K3NpCl7 (Cm) by r²SCAN+rVV10 shifted to the HSE06 gap -> refractive index at long wavelengths 1.66, electronic permittivity 2.75, refractive index at 589 nm 1.69, birefringence at long wavelengths 0.012, birefringence at 589 nm 0.016, Abbe number 25
Cs3NaBe2F8 (P-3m1) by DFT (r2SCAN) -> electron mass (in the ab plane) 0.49 m_e, electron mass (along c) 0.51 m_e
BaAuBi (P63/mmc) by r²SCAN+rVV10 -> volume 32.2 Å³/atom; vs experiment: volume = 31.84 Å³/atom (diffraction)
Ca2PtAuAl4 (Amm2) by DFT (r2SCAN) -> reflectance (450 nm) 49 %, reflectance (550 nm) 48 %, reflectance (633 nm) 47 %, reflectance (650 nm) 49 %